PET-MAD-S 1.6+D3(BJ) (machine-learned potential) run on InAlP2 [P3m1] (remark: without LO-TO splitting) finished: highest zone-center phonon = 416 cm-1
PET-OMAD-S (machine-learned potential) run on Cu3SbTe4 [P-43m] finished: bulk modulus = 48 GPa
PBEsol run on GaAlN2 [P4/mmm], +1.2% biaxial strain in the (001) plane finished: strain normal to the (001) plane = -0.994 %
PET-OMAD-S (machine-learned potential) run on LiMgPdCd [F-43m] finished: shear modulus (Hill average) = 24.60 GPa, Young's modulus (Hill average) = 66.23 GPa, elastic constant C11 = 83.05 GPa, elastic constant C12 = 66.23 GPa, elastic constant C44 = 48.56 GPa, Poisson's ratio (Hill average) = 0.346
PBEsol run on ZnAl [Fd-3m] (remark: without LO-TO splitting) finished: highest zone-center phonon = 239 cm-1
GFN1-xTB (tight binding) run on BN [F-43m] finished: theoretical band gap = 9.76 eV [observed: band gap 6.4 eV (cubic)]
PBEsol run on NaN3 [R-3m], at 6 GPa finished: lattice constant a = 3.341 Å, lattice constant c = 15.24 Å, density = 2.199 g/cm³, mean distance to the nearest neighbour = 1.473 Å, shortest distance from N to its first shell of neighbours = 1.177 Å, longest distance from N to its first shell of neighbours = 1.177 Å [observed: NaN3 (F5_1, trigonal, R-3m) at ambient pressure: density 1.846 g/cm³; NaN3 (NaHF2 type, R-3m) at ambient pressure: a = 3.63, c = 15.2 Å (hexagonal axes)]
PBEsol run on cubic KTO, under 15 GPa finished: volume = 11.9 Å³/atom [observed: KTaO3 (Pm-3m) at ambient pressure: volume 12.69 Å³/atom (298 K, diffraction)]